DFT results

crystal; space group; method; result; experiment
KCaUCl6; P-31c; r²SCAN+U; electron effective mass 10.00 electron masses; -
tetragonal La₃Ru₂Ag; P4/mmm, no. 123; r²SCAN; "interband ε2 (3 eV) 16; interband ε2 (5 eV) 7.2"; -
cubic HfTiMnCo; F-43m, no. 216; r²SCAN; "mean Bader basin volume (Hf) 13.6 Å³; mean Bader basin volume (Ti) 10.1 Å³; mean Bader basin volume (Mn) 16.5 Å³; mean Bader basin volume (Co) 16.8 Å³"; -
triclinic Sc₁₃Sn₂; P-1, no. 2; r²SCAN; "mean Bader charge (Sc) 0.44 e; mean Bader charge (Sn) -2.42 e"; -
orthorhombic Cu₈GeS₆; -; r²SCAN; volume 16 Å³ per atom; volume = 16.14 Å³/atom (diffraction)
KTlAl2I8; R-3; r²SCAN+rVV10; "energy above hull 31 meV/atom; cohesive energy 2.78 eV/atom; density 4.26 g/cm³; formation energy with spin-orbit coupling -0.889 eV/atom"; -
monoclinic Na₃Sr₂PdO₆; C2/m, no. 12; r²SCAN; site moments (Pd) 0.30 μB; -
tetragonal Au₅SnSi; P4/mmm, no. 123; r²SCAN; "elastic constant (C11) 148 GPa; elastic constant (C12) 102 GPa; elastic constant (C13) 103 GPa; elastic constant (C33) 147 GPa; elastic constant (C44) 11.1 GPa; elastic constant (C66) 15.9 GPa"; -
tetragonal ZrTi₂W; P4/mmm, no. 123; r²SCAN; "colour CIELAB (L*) 79; colour CIELAB (a*) 0.00; colour CIELAB (b*) 5; colour CIELAB (C*) 5"; -
trigonal MnTiWO₆; P-31c, no. 163; r²SCAN+U; "energy above hull 61 meV/atom; density 6.19 g/cm³"; -
cubic NaCaMnH₆; F-43m, no. 216; r²SCAN; theoretical band gap 0.7 eV; -
rhombohedral CeCo₁₂B₆; R-3m, no. 166; r²SCAN; "log moment slope with log volume 1.44; hydrostatic bulk modulus 221 GPa"; -
tetragonal La₂ScPt₇P₃; I-4m2, no. 119; r²SCAN; "states at Fermi level with spin-orbit coupling 0.34 per eV per atom; cohesive energy with spin-orbit coupling 5.68 eV/atom"; -
orthorhombic Fe₂Si₃; Pbcn, no. 60; r²SCAN; volume 12 Å³ per atom; -
monoclinic PdHfTe₂; P2₁/c, no. 14; r²SCAN+rVV10; "electrons per atom (filled shells, Pd 4d) 9.2; band centre from the valence band top (filled shells, Pd 4d) -3.55 eV; electrons per atom (filled shells, Hf 5d) 2.9; band centre from the valence band top (filled shells, Hf 5d) -3.01 eV; electrons per atom (filled shells, Te 5s) 1.8; band centre from the valence band top (filled shells, Te 5s) -11.35 eV"; -
orthorhombic LaRhAl₄; Pmma, no. 51; r²SCAN; resistivity times mean free path along worst axis 51.9 ×10⁻¹⁶ Ω m²; -
tetragonal Sc₂Ti₂O₅S₂; I4/mmm, no. 139; r²SCAN; bulk modulus 156 GPa; -
triclinic C₁₃H₉N₂O₃ReS; P-1, no. 2; r²SCAN+rVV10; "mean Bader basin volume (N) 11.8 Å³; mean Bader basin volume (H) 6.3 Å³; mean Bader basin volume (Re) 13.8 Å³; mean Bader basin volume (C) 10.4 Å³; mean Bader basin volume (O) 19.2 Å³; mean Bader basin volume (S) 30.4 Å³"; -
rhombohedral CaLaPt₁₀Sb₂; R-3, no. 148; r²SCAN; formation energy -0.7 eV per atom; -
4Hb-TaSe₂; -; r²SCAN+rVV10; "states at the Fermi level per eV per atom of its element (Ta 5d) 0.98; states at the Fermi level per eV per atom of its element (Se 4p) 0.15"; -
triclinic Fe(C₄H₄N₈)(SCN)₂·2H₂O; P-1, no. 2; HSE; "theoretical least direct gap 1.90 eV; theoretical band gap with spin-orbit coupling 1.84 eV"; -
monoclinic K3Fe(CN)6; P21/c; r²SCAN; "other spins edge below the valence band top 0.59 eV; other spins edge above the conduction band bottom 3.22 eV"; -
rhombohedral MgNiFe₄O₈; R3m, no. 160; r²SCAN+U; "nearest neighbours (Fe–O) 1.90 Å; nearest neighbours (Mg–O) 1.95 Å; nearest neighbours (Ni–O) 2.05 Å"; -
monoclinic KNaPt(CN)₄·3H₂O; Cc, no. 9; r²SCAN; r2SCAN gap without the coupling 1.25 eV; -